formula	symmetry	experimental value	method	average volume per atom [Å³/atom]
Ce2IrFeSi2	P-4m2	-	SevenNet-l3i5 (machine-learned potential)	19.2
NbRh	P4/mmm	volume = 15.38 Å³/atom (diffraction)	PET-OMat-S (machine-learned potential)	16.0
TaW	Cmmm	-	SevenNet-0 (machine-learned potential)	17.1
hcp copper	-	Cu (Fm-3m): volume = 11.81 Å³/atom (diffraction)	PBE	12.0
Ga2AlN3	Immm	-	LDA	8.9
ordered Cd0.5Zn0.5S	P3m1	-	PET-MAD-S 1.6 (machine-learned potential)	22.4
ordered Ga0.8Al0.2As	Cm	-	PET-OMat-S (machine-learned potential)	23.8
Mg3ScAg4	Im-3m	-	PET-MAD-S 1.6 (machine-learned potential)	18.7
ordered GeTe0.75S0.25	R3m	-	PBE	26.7
germanium oxide	P1	GeO2 (P42/mnm): volume = 9.23 Å³/atom (diffraction)	r²SCAN+D3(BJ)-ATM	19.4
InGaSbBi	R3m	-	r2SCAN	33.8
PtNiSi2	Pmn2_1	-	MACE-MPA-0 (machine-learned potential)	13.8
calcium chromate(VI)	I4_1/amd	volume = 13.89 Å³/atom (diffraction)	SevenNet-0 (machine-learned potential)	14.3
Mg2SiGeO6	Cm	-	PBEsol	10.5
ordered ZrSe0.75S1.25	P1	-	r2SCAN	21.9
pyrochlore calcium pyrotantalate	-	volume = 12.67 Å³/atom (diffraction)	SevenNet-0 (machine-learned potential)	13.3
FeNiB2	Pmn2_1	-	SevenNet-0 (machine-learned potential)	8.0
zinc-blende GaP	F-43m	volume = 20.24 Å³/atom (diffraction)	PET-OMat-S+D3(BJ) (machine-learned potential)	20.2
AlBPN	Pmc21	-	PET-OMat-S (machine-learned potential)	11.7
Cu2Al3	I4/mmm	-	PBEsol	13.8
WMoSeTe3	C2/m	-	rev-vdW-DF2	24.3
Au2AlSn	P-6m2	-	PBEsol	20.3
WMoO4Br4	Pm	-	optB88-vdW	25.2
Fe2Ni3	R-3m	-	MACE-MPA-0 (machine-learned potential)	11.3
NaGeTaO5	C2/c	volume = 12.75 Å³/atom (diffraction)	PBE	13.2
HfSnGeSiO8	Imm2	-	r²SCAN+D3(BJ)-ATM	10.4
Te2Se	P1	-	LDA	27.8
paraelectric lithium metatantalate	-	LiTaO3 (R3c): volume = 10.57 Å³/atom (293 K, diffraction)	PBEsol	10.6
AlGa2BP4	P-42m	-	SCAN	18.0
PtCrSb2	P-3m1	-	MACE-MPA-0 (machine-learned potential)	20.8
ferruccite (sodium fluoborate)	-	volume = 12.11 Å³/atom (diffraction)	SevenNet-l3i5 (machine-learned potential)	12.6
ZrHf2GeO8	Pmm2	-	PBEsol	19.2